At the WC level, Cr3Si-type Mo<sub>3</sub>Si (remark: doubtful: it includes the strain energy of another functional's geometry) shows a ΔH<sub>f</sub> of -0.35 eV atom⁻¹. In experiments on it, the formation enthalpy is -125.2 kJ/mol (298 K, combustion calorimetry).

At the DFT-PBEsol level, W<sub>3</sub>Ru (space group Immm) shows a ΔH<sub>f</sub> of 0.16 eV atom⁻¹.